Calculations on InSbSe₂Te (R3m) with PBEsol+D3(BJ) yield a mean atomic volume of 25.7 Å3/atom.

Calculations on Hf₄ZnSn (C2/m) (-3% (001) biaxial strain) with revPBE yield a mean atomic volume of 20.8 Å3/atom.

Calculations on NbTe₂ (P6₃/mmc) with PBE+D3(BJ) yield a mean atomic volume of 25.0 Å3/atom. In experiments on NbTe2 (C2/m), the volume is 26.20 Å³/atom (diffraction).

Calculations on Li₂BiNbO₆ (P4/m) with r2SCAN meta-GGA yield a mean atomic volume of 12.0 Å3/atom.